First-principles data

crystal, space group, case, experiment, method, result
CsCl-type CsF, Pm-3m, -, CsF (Fm-3m): volume 27.11 Å³/atom (diffraction), HSE06 hybrid DFT, V/N 25 Å3/atom
Zr3Fe2Ge3, #63, -, -, r2SCAN meta-GGA, formation enthalpy -0.6 eV per atom
AgInS2 (silver indium sulfide), #166, -, -, HSE06 hybrid DFT, formation enthalpy -0.5 eV per atom
AgCoCl2, #164, -, -, r²SCAN+rVV10, V/N 18 Å3/atom
Na2SnS3, #9, -, -, r2SCAN meta-GGA, V/N 25 Å3/atom
LiTl2FeCl6, #127, transition: Néel, -, "r²SCAN linear response, Monte Carlo", AFM transition temperature T_N from linear-response Jij 224 K
SrRhIrO6, #163, -, -, r2SCAN meta-GGA, formation enthalpy -1.4 eV per atom
KGe2V3O9, Cmcm, -, -, r²SCAN+U, volumetric swelling on lithium uptake -2.0 %; V_avg for Li intercalation 0.74 V; average binding energy of interstitial Li 0.74 eV per atom; moles of Li atoms taken up per mole of host formula units 1; ΔE vs. competing phases (Li-filled host) 84 meV atom⁻¹
Sc3TiFe2Si4, #8, -, -, r2SCAN meta-GGA, V/N 16 Å3/atom
MgCoFeO4, #74, -, -, r²SCAN+U, formation enthalpy -1.9 eV per atom
Li4Fe3CrO8, #166, -, -, r²SCAN+U, density ρ 4.32 g/cm³; energy relative to competing phases 19 meV atom⁻¹
Lu2TeO6 (lutetium tellurate), #13, -, -, r2SCAN meta-GGA, V/N 12 Å3/atom